Calculated properties

When CrHfF<sub>6</sub> (space group Fm-3m, no. 225) is calculated with LDA, the calculated band gap is 0.00 eV.
We ran GW (G₀W₀@PBE) on Ga5AlN6 (space group P3m1) (-2.4% biaxial strain in the (0001) plane) and found that its calculated band gap is 3.51 eV.
We ran GGA-PBEsol on Ni<sub>3</sub>Ge<sub>2</sub> (space group P-6m2, no. 187) and found that its calculated band gap is 0.00 eV.
When Zn3S2Se (space group P3m1) (+2.4% biaxial strain in the (11-20) plane) is calculated with GLLB-SC, the calculated band gap is 2.14 eV.
When zinc-blende AlP (space group F-43m, no. 216) (under biaxial strain of +0.8% in the (001) plane) is calculated with GW (G₀W₀@PBE), the calculated band gap is 2.25 eV. In experiments on unstrained AlP (zincblende, F-43m), the band gap is 2.45 eV (298 K, indirect).
We ran HSE06@PBE on GeZrO<sub>4</sub> (space group R-3m, no. 166) and found that its calculated band gap is 2.93 eV.
When Al<sub>3</sub>AsSb<sub>2</sub> (space group P3m1, no. 156) ([11-20] axis strained by +3%, remaining dimensions unchanged) is calculated with GGA-PBE (remark: doubtful: the gap is so narrow that the bands may be crossed or inverted), the calculated band gap is 0.03 eV.
We ran GGA-PBEsol on C<sub>5</sub>SiN<sub>8</sub> (space group R-3m, no. 166) and found that its calculated band gap is 0.00 eV.
We ran r2SCAN+D3(BJ) on BiS2 (space group C2/m) and found that its calculated band gap is 1.33 eV. In the lab, it shows an optical gap of 1.1 eV (at an unstated temperature, by UV-Vis-NIR spectroscopy).
We ran LDA on Ag2In2SSe3 (space group C2) (-2.25% uniaxial strain along [100], other dimensions held) and found that its calculated band gap is 0.00 eV.
We ran LAK on MnPdTe<sub>2</sub> (space group P-3m1, no. 164) and found that its calculated band gap is 0.00 eV.
When Cs2LiGaCl6 (space group Fm-3m) (at 4 GPa) is calculated with PBE0, the calculated band gap is 4.89 eV.